[r²SCAN] trigonal VMoN2 (10-10) surface [P-3m1], 9.7 Å thick film: average DOS within approximately ±0.2 eV of the Fermi level = 0.492 states/eV per atom
[PBEsol] orthorhombic RuNi2Si6 [Immm], neutral Ru_i, 36-atom supercell: maximum displacement of a host atom from its unrelaxed position = 0.158 Å
[PBEsol] trigonal ordered ZnS0.25Se0.5Te0.25 (11-20) surface [P3m1], 10.2 Å thick film: VBM depth below vacuum = 5.44 eV
[PBEsol] trigonal Si3C (11-20) surface [P3m1], 6.7 Å thick film: VBM depth below vacuum = 4.74 eV
[PBE+D3(BJ)] TiSTe [P3m1]: average DOS within approximately ±0.4 eV of the Fermi level = 0.437 states/eV per atom
[LDA] lithium fluoride (001) surface, 17.6 Å thick film: surface energy per unit area = 0.49 J/m²; vs experiment: LiF (Fm-3m): surface energy = 0.34 J/m² (experimental)
[HSE03] rhombohedral BiSbSe2Te [R3m], free-standing 2D crystal, 1L: theoretical band-gap energy = 1.22 eV; vs experiment: bulk BiSbSe2Te (tetradymite solid solution, R-3m): band gap = 0.3 eV (77 K, scanning tunneling spectroscopy)
[PBE] monoclinic ordered Ga0.5Al0.5N [Cm], neutral V_N (site 5 of 6), 36-atom supercell, referenced to the pure elements: E_form = 4.65 eV
[r2SCAN+rVV10] monoclinic ordered Si0.5Ge2.5N4 [Pm], C_N (site 1 of 8), 1-in-16 replacement: total magnetic moment per cell = 1 μB, maximum local spin moment = 0.411 μB
[PBEsol] hexagonal iron palladium [P63/mmc]: lowest zone-center optical phonon frequency (negative if imaginary) = 72.88 cm^-1
[PBE] PtPd2Hg [C2/m], (010) surface, 7.3 Å film: surface energy per unit area = 1.19 J/m²
[PBEsol] niobium (110) surface, 18.7 Å thick film: average DOS within approximately ±0.2 eV of the Fermi level = 1.421 states/eV per atom
[PBE] hexagonal cadmium selenide, Al_Cd, 1-in-18 replacement: lattice parameter along the a axis = 4.367 Å, c lattice constant = 7.151 Å, ⟨dNN⟩ (dopant site, 4-fold coordination) = 2.470 Å, ΔV/V (per-atom volumes) = -0.207 %
[rev-vdW-DF2] monoclinic NiAsSe3 [C2/m]: lattice parameter along the a axis = 6.515 Å, b = 11.10 Å, c lattice constant = 6.160 Å, ρ = 5.863 g cm⁻³, average nearest-neighbour interatomic distance = 2.441 Å, lattice angle β of the conventional cell = 109.5 °
[vdW-DF2] In4TeSe2S [P3m1], neutral In vacancy (site 3 of 4), 32-atom cell: theoretical electronic gap between occupied and empty levels = 0.000 eV
[LDA] monoclinic AgCuF4 (001) surface [P21/c], 10.6 Å thick film: average DOS within approximately ±0.2 eV of the Fermi level = 0.521 states/eV per atom
[PBEsol+D3(BJ)] AlGa5Te3Se3, free-standing 2D crystal (remark: doubtful): electron affinity (EA) = 3.60 eV
[WC] hexagonal NbMoB4 [P6/mmm], W_Nb, 1-in-4 replacement: average DOS within approximately ±0.4 eV of the Fermi level = 0.410 states/eV per atom
[PBE] ZrTiSi2N4O2 [P1] (remark: doubtful: the cell and its end members may not have kept one structure): mixing enthalpy with respect to Cc TiSiN2O and Cc ZrSiN2O = 13.12 meV/atom
[PBEsol] PbSnSeTe [R3m], (11-20) surface, 6.7 Å film: electron affinity (EA) = 4.08 eV
[PBEsol] orthorhombic MoFe2B4 (001) surface [Immm], 18.7 Å thick film: theoretical band-gap energy = 0.00 eV
[r²SCAN] Zr2CAl MAX phase [P63/mmc], (10-10) surface, 5.7 Å film: electron work function = 4.14 eV
[PBE] NaNCO [R3m], (11-20) surface, 5.2 Å film (remark: doubtful: it includes the strain energy of another functional's geometry): surface energy per unit area = 0.28 J/m²
[vdW-DF-cx] trigonal HfTi2N3 [P-3m1], Cl_N (next to 6 Ti), 1-in-12 replacement (remark: doubtful: it includes the strain energy of another functional's geometry): ΔE_sub = 3.38 eV
[vdW-DF-C09] Hf2ZrC3 [C2/m]: average DOS within approximately ±0.4 eV of the Fermi level = 0.154 states/eV per atom
[PET-OMAD-S (machine-learned potential)] B11 TiAu, neutral B_i, 32-atom cell, Au-rich growth conditions: E_form = 1.34 eV
[MACE-MPA-0+D3(BJ) (machine-learned potential)] monoclinic La2CdSnO6 [P21/c] (remark: without LO-TO splitting): highest-frequency Γ mode without LO–TO splitting = 606 cm^-1
[PBE] titanium monosilicide, (010) thin film, approximately 8 Å thick, with Hf on the outermost Ti sites: average DOS within approximately ±0.2 eV of the Fermi level = 0.698 states/eV per atom
[PBE] tetragonal ordered Fe2Co3Al0.5Ga0.5 [I4/mmm]: average DOS within approximately ±0.4 eV of the Fermi level = 0.530 states/eV per atom, near-EF spin polarization = -31.29 %, maximum local spin moment = 2.803 μB, mixing enthalpy with respect to P4/mmm Fe2Co3Al and P4/mmm Fe2Co3Ga = 0.190 meV/atom
[PBE+rVV10L] ordered Sc0.25In0.5Al0.25N, (010) thin film, ca. 8 Å thick, in the ordered crystal's own setting: VBM depth below vacuum = 4.90 eV
[PBE] VO2, (100) film, about 9 Å thick: electron work function = 5.75 eV
[EAM (force field)] Al2Cu [P-3m1]: cell volume per atom = 13.8 Å3/atom; vs experiment: Al2Cu (I4/mcm): volume = 14.96 Å³/atom (diffraction)